DFT results

PBE+D3 predicts that rock-salt silver chloride in Fm-3m has an atomic volume of 21.3 Å³/atom. When AgCl (Fm-3m) is measured, the volume is 21.33 Å³/atom (diffraction).

revPBE gives Al2Cu in P-3m1 (+0.5% uniaxial strain along [1-100]) (remark: without LO-TO splitting) a highest optical phonon frequency at Γ of 343 1/cm.

rev-vdW-DF2 gives H3TeCCl3 in P21/c (+1% uniaxial strain along [010]) a strain energy of 0.008 meV per atom and a longitudinal stress in uniaxial tension (+) or compression (−) of 0.087 GPa.

revTPSS gives NbSe4Tl3 in I-43m an atomic volume of 30.5 Å³/atom.

DFT-LDA predicts that CuKN2Ti in P-4m2 (+1% biaxial strain in the (001) plane, other dimensions held) has an electron effective mass of 0.48 m0.

TPSS gives CuAsF4 in R-3m a theoretical direct gap Eg,dir of 0.803 eV.

SevenNet-l3i5 (machine-learned potential) gives ordered In0.5Ga0.25Al0.25O in P-3m1 an incompressibility of 113 GPa.

DFT (PBEsol) predicts that a free-standing 2D crystal of MoSSe (remark: doubtful) has a conduction band minimum below the vacuum level of 3.61 eV.

HSE06 hybrid DFT gives a sheet of W2S3Se (on the lattice of Re2S3Se) a theoretical band-gap energy of 2.32 eV.

DFT (PBE) predicts that technetium mononitride in Pm-3m (at 3 GPa) has a lattice parameter along the a axis of 4.019 Å, a crystal density of 8.586 g/cc, a mean nearest-neighbour distance of 2.010 Å, a min. Tc–1NN distance of 2.010 Å, a first-shell Tc bond distance (max.) of 2.010 Å and a volume strain εV of -0.894 %.

PET-MAD-S 1.6 (machine-learned potential) predicts that Ag10BaLa in Pmmm has a lowest ω_opt(Γ) (< 0 if imaginary) of 38.87 1/cm.

Stillinger-Weber (force field) gives HgZn7Te8 in Pm (-1.5% biaxial strain in the (010) plane) a strain energy of 3.463 meV per atom and an average in-plane normal stress (+ tensile, − compressive) of -1.304 GPa.

PET-OMat-S (machine-learned potential) predicts that BaLi2Se4Sn in I-42m has an atomic volume of 27.9 Å³/atom.

DFT (PBEsol) gives hexagonal close-packed tantalum a crystal density of 16.59 g/cc, a mean nearest-neighbour distance of 2.867 Å, a lattice parameter along the a axis of 2.867 Å, a c-axis length of 5.090 Å and a ⟨d⟩ from the Ta site to its 12 NNs of 2.951 Å. Measurements on Ta (Im-3m) find a density of 16.6 g/cm³ (bulk).

HSE06 hybrid DFT predicts that AgScPBr in R3m (on the lattice of KScPBr) has a theoretical band-gap energy of 2.27 eV.

revPBE gives Y3GaC in Pm-3m an atomic volume of 23.3 Å³/atom.

DFT (PBEsol) gives AsGaInN in Pmm2 (-3% biaxial strain in the (100) plane) (remark: doubtful) a strain energy of 14.56 meV per atom.

r2SCAN meta-GGA gives TaN in P63/mmc a N(E) within ~0.2 eV of EF of 0.237 states/eV per atom.

DFT (PBEsol) predicts that AgAu4In2Sn in Pmm2 has an atomic volume of 19.9 Å³/atom.

PET-OMAD-S (machine-learned potential) gives potassium fluoride in Fm-3m an atomic volume of 18.7 Å³/atom. Measurements on it find a volume of 19.11 Å³/atom (diffraction).

DFT (PBE) predicts that O9Pb3Ti2Zr in P4mm has a ΔHf of -2.34 eV atom⁻¹.

PW91 predicts that ordered HgS0.5Te0.5 in P3m1 (+1% uniaxial strain along [0001]) has an atomic volume of 32.0 Å³/atom.

DFT (PBE) gives rubidium tantalate in Amm2 (remark: doubtful) an orientationally averaged effective hole mass (harmonic average) of 1.549 m0.

DFT-LDA predicts that boron phosphide in P63/mmc (at 3 GPa) has an atomic volume of 14.2 Å³/atom. In experiments on BP (F-43m) at ambient pressure, the volume is 11.77 Å³/atom (diffraction).